Simulation summary

| formula | space group | system | theory | remark | average volume per atom [Å3/atom] | experiment |
|---|---|---|---|---|---|---|
| GeSi₂O₆ | C2, No. 5 | - | DFT-PBEsol | - | 13.0 | - |
| HfWAlC | P-6m2 | at 2 GPa | PET-OMat-S (machine-learned potential) | - | 14.6 | - |
| PdTiN₂ | P6₃/mmc, No. 194 | - | SevenNet-l3i5 (machine-learned potential) | doubtful: it relaxed to a cell whose proportions differ from the given one's by over 8% | 10.6 | - |
| VNbCP | P-6m2, No. 187 | -2.4% equibiaxial strain in (10-10) | PET-MAD-S 1.6 (machine-learned potential) | - | 12.0 | - |
| Sn3SeTe2 | P-3m1 | - | DFT-PBEsol | - | 29.4 | - |
| In₅BP₂As₄ | P1, No. 1 | - | TPSS | - | 26.2 | - |
| GdNi₂Ga₁₀ | Cmcm, No. 63 | - | PBE+U | - | 16.8 | - |
| Si₈Ge₇C | F-43m, No. 216 | - | GFN1-xTB (tight binding) | - | 21.3 | - |
| NbTaC₂ | P4/mmm, No. 123 | - | revPBE | - | 11.3 | - |
| Sr₂TiSnO₆ | Fm-3m, No. 225 | pressurized to 4.5 GPa | DFT-PBE | - | 12.7 | - |
| GeSi₅ | I-4m2, No. 119 | -1.5% equibiaxial strain in (110) | PET-MAD-S 1.6 (machine-learned potential) | - | 20.2 | - |
| MoSi₇C₈ | R3m, No. 160 | pressurized to 6 GPa | DFT-PBE | - | 10.5 | - |
| In₅P₃Sb₂ | Cm, No. 8 | +2.4% equibiaxial strain in (001) | DFT-PBEsol | - | 29.5 | - |
| Ti2VCu3 | P3m1 | - | AM05 | - | 13.2 | - |
| GdNb₆PbSn₄ | R-3m, No. 166 | - | PBE+U | - | 21.5 | - |
| Sr₃CdFe₂O₆ | C2/m, No. 12 | - | DFT-PBE | - | 14.5 | - |
| Ba2ScNbO6 | Pmm2 | +1.2% biaxial strain in the (010) plane | DFT-r2SCAN | - | 14.4 | - |
| MAX-phase Nb₂CGa | - | - | DFT-r2SCAN | - | 14.4 | - |
| Sn₂PbSi₅ | Pm, No. 6 | +3.6% equibiaxial strain in (001) | GFN1-xTB (tight binding) | - | 27.7 | - |
| VNb₂CN₂ | P-6m2, No. 187 | - | MACE-MPA-0 (machine-learned potential) | - | 10.4 | - |
| CsTaSe3 | P63mc | - | DFT-r2SCAN | - | 31.6 | - |
| TaW | Cmmm, No. 65 | -3.6% equibiaxial strain in (100) | CHGNet 0.3.0 (machine-learned potential) | - | 16.9 | - |
| K2WAgBr6 | Fm-3m | - | vdW-DF-C09 | - | 29.1 | - |
| WMoAsP | Pmm2, No. 25 | - | PET-OMat-S (machine-learned potential) | - | 15.4 | - |
| MgHfOs₂C₄ | P4mm, No. 99 | - | PET-OMat-S (machine-learned potential) | - | 12.2 | - |
| K₂TaNbO₆ | R3m, No. 160 | -1.5% equibiaxial strain in (11-20) | DFT (LDA) | - | 12.1 | - |
| TaMoC₂ | R-3m, No. 166 | +2.4% equibiaxial strain in (10-10) | PET-OMat-S (machine-learned potential) | - | 11.1 | - |
| Hf₃Zr₂Se₆Te₄ | P3m1, No. 156 | - | PBE+D3(BJ) | - | 25.9 | - |
| tetragonal PbTiO3 | P4mm | +1% biaxial strain in the (001) plane | PET-MAD-S 1.6 (machine-learned potential) | doubtful: it relaxed to a cell whose proportions differ from the given one's by over 8% | 13.0 | unstrained PbTiO3 (P4mm): volume 12.68 Å³/atom (298 K, diffraction) |
| wurtzite CdSe | - | - | Stillinger-Weber (force field) | - | 27.7 | volume 28.05 Å³/atom (diffraction) |
| InGaSSe | P-6m2 | - | DFT (LDA) | - | 24.2 | - |
| YScO₃ | Pm-3m, No. 221 | - | PBE+U | - | 12.9 | - |